First-principles data

Within LAK, Nb3AsP2 [Cm] (Cm order with 42% unlike pairs) (remark: doubtful: it includes the strain energy of another functional's geometry) is found to have a heat of formation of -0.90 eV per atom.
tetragonal RbSn₂PCl₆ [P4/mmm, #123] was studied in PBE (remark: doubtful: it includes the strain energy of another functional's geometry), where its heat of formation equals -0.60 eV per atom.
Within PBEsol, hexagonal tantalum niobium carbide (TaNbC₂) [P6̄m2, #187] is found to have a min. optical phonon freq. at Γ (imag. as negative) of 160.3 cm-1.
orthorhombic Ga₂AlPAs₂ [Imm2, #44] (+2.4% strain applied along the [001] axis) was studied in GW (G0W0@PBE), where its theoretical smallest valence-to-conduction band gap at the same k-point equals 1.784 eV.
tetragonal chromium iron aluminum germanide (CrFeAl₂Ge₂) [P4̄m2, #115] was studied in PBE, where its density of states N(E) averaged over approximately EF ± 0.2 eV equals 0.419 states/eV per atom, its spin polarization P close to the Fermi level equals -28.43 % and its max. atomic spin moment ms equals 1.709 μ_B.
Within PBE+D3(BJ), rhombohedral CdCl₂ (cadmium dichloride) [R3̄m, #166] is found to have a lattice parameter along the a axis of 3.856 Å, a lattice parameter c of 17.57 Å, a density ρ of 4.034 g/cm^3 and a mean nearest-neighbour distance of 2.652 Å. Measurements on CdCl2 (R-3m) find a = 3.854 Å (CdCl2 type) and a density of 4.047 g/cm³ (hexagonal, 298 K).
Within RPBE, orthorhombic Mn₂SSe [C222, #21] ([001], [100] shear strain component = +3.38%) is found to have a max. atomic spin moment ms of 4.210 μ_B.
rhombohedral K₃SI [R3, #146] was studied in HSE06@PBE, where its theoretical smallest valence-to-conduction band gap at the same k-point equals 2.727 eV.
trigonal Pb₂CGe [P3m1, #156] was studied in PBE (remark: doubtful), where its density of states N(E) averaged over approximately EF ± 0.2 eV equals 0.294 states/eV per atom.
SrHfO3 [P63/mmc] (on the lattice of SrTiO3) was studied in RPBE, where its conduction-band effective mass equals 0.49 m0.
Within PBE0@PBE, tetragonal potassium lanthanum zirconium oxide (KLaZr₂O₆) [P4/mmm, #123] (external pressure of 10 GPa) is found to have a theoretical smallest valence-to-conduction band gap at the same k-point of 5.861 eV.
cubic WO₃ (tungstic oxide) [Pm3̄m, #221] was studied in PBE, where its average volume per atom equals 14.0 Å3/atom. Experiment gives WO3 (P21/c) a volume of 13.22 Å³/atom (diffraction).
Within PBEsol, trigonal CdZn₅SeTe₅ [P3m1, #156] (+0.8% (112̄0) biaxial strain) is found to have an orientationally averaged effective hole mass (harmonic average) of 0.230 m0, a ΔE vs. the undeformed cell of 1.000 meV atom⁻¹ and a half-trace of the in-plane stress tensor (compression negative) of 0.719 GPa.
Within r2SCAN, RbC8 [Fddd] (-2.25% uniaxial strain along [010]) is found to have a lattice parameter along the a axis of 4.975 Å, a b of 8.391 Å, a lattice parameter c of 22.61 Å, a density ρ of 2.556 g/cm^3, a mean nearest-neighbour distance of 1.597 Å and a shortest bond length from Rb to its first coordination sphere of 3.152 Å. When RbC8 (Fddd) is measured, a = 4.926, b = 8.532, c = 22.471 Å (X-ray diffraction, on the paper's own axes).
Within MACE-MPA-0 (machine-learned potential), rhombohedral InGaPAs [R3m, #160] (-0.75% (0001) biaxial strain) (remark: without LO-TO splitting) is found to have a top zone-centre optical mode of 331 cm-1.
Within PBE+U, Mn2FeV2O8 [Cmce] is found to have a lattice parameter along the a axis of 6.280 Å, a b of 11.99 Å and a lattice parameter c of 8.534 Å.